compound & symmetry & case & functional & remark & volume per atom [A^3/atom] & experimental value \\
\hline
BaScN₃ & Pm-3m, cubic & - & PBEsol & - & 15.1 & - \\
ZrTiTa₂Co₂ & Cmmm, orthorhombic & (1,1) superlattice & EAM (force field) & - & 16.3 & - \\
TaNbCo3Ru & P2/m & 1 + 1 superlattice & PBEsol & - & 12.9 & - \\
Co₂Ni₂SnSi & Pmc2₁, orthorhombic & (1,1) superlattice & MACE-MPA-0 (machine-learned potential) & - & 12.3 & - \\
AgPtCu₂ & P2/m, monoclinic & (3,3) superlattice & PBEsol & - & 13.8 & - \\
Ba₂SbSnAs & P2₁/m, monoclinic & - & PBEsol & - & 37.5 & - \\
SrCaVO3 & P2/m & 1 + 1 superlattice & MACE-MPA-0 (machine-learned potential) & not the ground state & 13.8 & - \\
FrZnAs & P-6m2, hexagonal & - & r2SCAN+SOC & - & 31.7 & - \\
GdLuTi₄Ir₄ & P4/nmm, tetragonal & (2,2) superlattice & MACE-MPA-0 (machine-learned potential) & - & 19.3 & - \\
USbSe & P4/nmm, tetragonal & - & PBEsol & - & 23.6 & volume = 25.20 Å³/atom (diffraction) \\
CdTiGa₂ & P4/mmm, tetragonal & - & HSE06 & - & 16.8 & - \\
Ga₂SbAs & P3m1, trigonal & (4,4) superlattice & SevenNet-l3i5 (machine-learned potential) & - & 26.5 & - \\
V₂RuPt & Pmmm, orthorhombic & (1,1) superlattice & PBEsol & - & 13.5 & - \\
CaAuZn & Pnma & - & PBEsol & - & 20.6 & - \\
FeRhPt & I4mm, tetragonal & - & LDA & not the ground state & 12.9 & - \\
Mn₃Ni & P-6m2, hexagonal & - & MEAM (force field) & - & 12.1 & - \\
BaSrCu₆Si₂ & P2₁/m, monoclinic & (2,2) superlattice & HSE06 & - & 18.9 & - \\
Ca₄AgAuO₆ & C2/m, monoclinic & (1,1) superlattice & r2SCAN & - & 13.7 & - \\
VRu₂Zn & P4/mmm, tetragonal & - & PET-MAD-S 1.6 (machine-learned potential) & - & 13.3 & - \\
InAlSb₂ & P6₃mc, hexagonal & - & PBEsol & - & 29.2 & - \\
BiSeI & P63mc & - & optPBE-vdW & - & 36.6 & BiSeI (Pnma): volume = 32.34 Å³/atom (293 K, diffraction) \\
KCuC₂ & P4₂/mmc, tetragonal & - & MS-PBEl & - & 24.5 & volume = 22.92 Å³/atom (diffraction) \\
CoNiSi₂ & P2₁/m, monoclinic & (1,1) superlattice & r2SCAN & - & 11.7 & - \\
TiNbC & P3m1, trigonal & (3,3) superlattice & MACE-MPA-0 (machine-learned potential) & - & 13.7 & - \\